Calculated properties

TiBaO3 (Amm2) by rigid-ion Morse (force field) (remark: doubtful) => volume per atom 13 Å³ per atom; vs observed: volume 12.87 Å³/atom (diffraction)
Zn2SSe (P3m1) by PET-OMat-S (machine-learned potential) => volume per atom 22 Å³ per atom
MnBr2 (C2/m) by DFT-LDA => volume per atom 24 Å³ per atom
Ruddlesden-Popper TiSr2O4 (I4/mmm), biaxial ε_∥ = +0.75%, (100) plane by rigid-ion Morse (force field) => volume per atom 14 Å³ per atom; vs observed: unstrained TiSr2O4 (I4/mmm): volume 13.58 Å³/atom (diffraction)
Sn2SSe (P4/mmm), -1.6% [100] uniaxial strain by GGA-PBE => volume per atom 26 Å³ per atom
Al5AgMoW (P4/mmm), biaxial ε_∥ = +3.6%, (100) plane by optB88-vdW => volume per atom 16 Å³ per atom
Al2PAs (Cm), +0.8% biaxial strain in the (001) plane by GFN1-xTB (tight binding) => volume per atom 22 Å³ per atom
GaInAsP (R3m) by GGA-PBEsol => volume per atom 24 Å³ per atom
Mn2K2RbF7 (I4/mmm), biaxial ε_∥ = +0.5%, (001) plane by MACE-MPA-0 (machine-learned potential) (remark: not the ground state) => volume per atom 17 Å³ per atom
HfTe2 (Pa-3) by r²SCAN+D3(BJ) => volume per atom 29 Å³ per atom
Nb5Ge3 (I4/mcm) by r2SCAN meta-GGA => volume per atom 17 Å³ per atom
Ga8In2As5Sb5 (Cm), biaxial ε_∥ = -2%, (001) plane by GGA-PBEsol => volume per atom 26 Å³ per atom
ZrWSb2O2 (Cm) by GGA-PBE => volume per atom 22 Å³ per atom
InB6Sb7 (R3m) by GGA-PBE => volume per atom 21 Å³ per atom
NbMoRu6 (P4/mmm) by PET-OMat-S (machine-learned potential) => volume per atom 15 Å³ per atom
PdSnSe4 (P2/m) by rev-vdW-DF2 => volume per atom 23 Å³ per atom
MoReO6 (Amm2) by LDA+U => volume per atom 12 Å³ per atom
GeSiO4 (P21), -0.8% biaxial strain in the (001) plane by GGA-PBEsol => volume per atom 15 Å³ per atom
rock-salt TiN (Fm-3m) by GGA-PBE => volume per atom 10 Å³ per atom; vs observed: volume 9.51 Å³/atom (diffraction)
wurtzite InSb, biaxial ε_∥ = +2.4%, (11-20) plane by PET-OMAD-S+D3(BJ) (machine-learned potential) => volume per atom 34 Å³ per atom; vs observed: unstrained InSb (F-43m): volume 33.98 Å³/atom (diffraction)
Mg3ZnO4 (Pm-3m), -1% biaxial strain in the (001) plane by rigid-ion Morse (force field) => volume per atom 9 Å³ per atom
Ti3SiC4 (P-43m) by GGA-PBEsol => volume per atom 12 Å³ per atom
YVAl6 (Fmm2) by PET-OMAD-S (machine-learned potential) => volume per atom 17 Å³ per atom
InScB2O6 (R-3), -2.4% [1-100] uniaxial strain by GGA-PBEsol => volume per atom 10 Å³ per atom